Calculated properties

1. Pb2FeSe2Te (space group P3m1): MACE-MPA-0 (machine-learned potential) volume 26.6 Å3/atom
2. Cd4SSeTe2 (space group Pm, monoclinic), pressure: 1 GPa: r2SCAN+D3(BJ) volume 29.9 Å3/atom
3. SnGeSiSe6 (space group P2): SevenNet-0 (machine-learned potential) volume 37.6 Å3/atom
4. α-GeTe (space group R3m, rhombohedral): DFT-LDA volume 26.0 Å3/atom; vs expt.: GeTe (Fm-3m): volume 27.16 Å³/atom (diffraction)